First-principles data

crystal	symmetry	case	method	result	experiment
Hg2ZnSe3	P3m1	-	PBEsol	lattice parameter along the a axis 4.210 Å; length of lattice vector c 10.39 Å; density ρ 7.323 g/cm³; avg. NN distance r_NN 2.546 Å; shortest Hg–X distance (X in the first shell) 2.622 Å; maximum distance from Hg to its first-shell neighbors 2.637 Å	-
Li2BeSiTe4	I-4	6 GPa	r2SCAN	lattice parameter along the a axis 6.017 Å; length of lattice vector c 10.63 Å; density ρ 4.845 g/cm³; avg. NN distance r_NN 2.441 Å; shortest Li–X distance (X in the first shell) 2.583 Å; maximum distance from Li to its first-shell neighbors 2.615 Å	-
rhombohedral nickel carbide	-	-	r2SCAN	lattice parameter along the a axis 4.550 Å; length of lattice vector c 12.83 Å; density ρ 8.148 g/cm³; avg. NN distance r_NN 1.867 Å	a = 4.553, c = 12.92 Å (rhombohedral, hexagonal axes); Ni3C (trigonal, R-3c): density 7.957 g/cm³
GaBNP	P3m1	-	r2SCAN	lattice parameter along the a axis 3.189 Å; length of lattice vector c 5.360 Å; density ρ 4.415 g/cm³; avg. NN distance r_NN 1.780 Å; shortest N–X distance (X in the first shell) 1.584 Å; maximum distance from N to its first-shell neighbors 1.584 Å	-
CaMgAsO4F	C2/c	12 GPa	r2SCAN	lattice parameter along the a axis 6.458 Å; unit-cell parameter b 8.750 Å; length of lattice vector c 6.744 Å; density ρ 4.215 g/cm³; avg. NN distance r_NN 1.783 Å; shortest Ca–X distance (X in the first shell) 2.199 Å	CaMgAsO4F (tilasite, C2/c) at ambient pressure: density 3.77 g/cm³ (measured specific gravity); CaMgAsO4F (C2/c): a = 6.691, b = 8.958, c = 7.577 Å (powder X-ray diffraction, on the paper's own axes)
CdBe2S2Se	Imm2	under uniaxial strain of +1.6% in the [100] direction	r2SCAN	lattice parameter along the a axis 3.708 Å; unit-cell parameter b 11.30 Å; length of lattice vector c 5.287 Å; density ρ 4.099 g/cm³; avg. NN distance r_NN 2.199 Å; shortest Se–X distance (X in the first shell) 2.241 Å	-
LaCuO3	R-3c	-1.2% uniaxial strain along [11-20]	r2SCAN	lattice parameter along the a axis 5.490 Å; length of lattice vector c 13.23 Å; density ρ 7.287 g/cm³; avg. NN distance r_NN 2.046 Å; shortest La–X distance (X in the first shell) 2.475 Å; maximum distance from La to its first-shell neighbors 2.806 Å	unstrained LaCuO3 (trigonal, R-3c): a = 5.499, c = 13.217 Å
Fe2PtPd	Cmmm	-	PBEsol	lattice parameter along the a axis 5.357 Å; unit-cell parameter b 7.416 Å; length of lattice vector c 2.677 Å; density ρ 12.90 g/cm³; avg. NN distance r_NN 2.650 Å	-
1T-titanium ditelluride	-	under uniaxial strain of +0.5% in the [1-100] direction	r²SCAN+D3(BJ)	lattice parameter along the a axis 3.794 Å; length of lattice vector c 6.528 Å; density ρ 6.204 g/cm³; avg. NN distance r_NN 2.761 Å; shortest Te–X distance (X in the first shell) 2.761 Å; maximum distance from Te to its first-shell neighbors 2.765 Å	unstrained TiTe2 (CdI2 type, P-3m1): a = 3.764 Å (X-ray diffraction); unstrained TiTe2 (hexagonal, P-3m1): density 6.34 g/cm³
MgCd5S4Te2	Cm	-	HSE06	lattice parameter along the a axis 15.90 Å; unit-cell parameter b 4.305 Å; length of lattice vector c 10.21 Å; density ρ 4.780 g/cm³; avg. NN distance r_NN 2.587 Å; interaxial angle β in the conventional cell 105.3 deg	-
TiPt2Se6	P-3m1	8 GPa	r²SCAN+D3(BJ)	lattice parameter along the a axis 3.616 Å; length of lattice vector c 15.03 Å; density ρ 8.893 g/cm³; avg. NN distance r_NN 2.493 Å	-
YHfP2	R-3m	-	r2SCAN	lattice parameter along the a axis 3.827 Å; length of lattice vector c 18.97 Å; density ρ 6.820 g/cm³; avg. NN distance r_NN 2.683 Å	-
Mg2CdHgZn2Te6	P2	-	HSE06	lattice parameter along the a axis 4.549 Å; unit-cell parameter b 10.19 Å; length of lattice vector c 7.533 Å; density ρ 5.984 g/cm³; avg. NN distance r_NN 2.765 Å; interaxial angle β in the conventional cell 90.09 deg	-
Ta2WB2	P4/mbm	-	r2SCAN	lattice parameter along the a axis 6.094 Å; length of lattice vector c 3.275 Å; density ρ 15.49 g/cm³; avg. NN distance r_NN 2.231 Å	-
CdZnSi2SbP3	P1	at 2 GPa	HSE06	lattice parameter along the a axis 5.622 Å; unit-cell parameter b 5.706 Å; length of lattice vector c 6.629 Å; density ρ 4.323 g/cm³; avg. NN distance r_NN 2.330 Å; shortest Si–X distance (X in the first shell) 2.246 Å	-
Sr2IrRuFe2Si4	C222	-	r2SCAN	lattice parameter along the a axis 5.758 Å; unit-cell parameter b 10.65 Å; length of lattice vector c 5.760 Å; density ρ 6.513 g/cm³; avg. NN distance r_NN 2.523 Å	-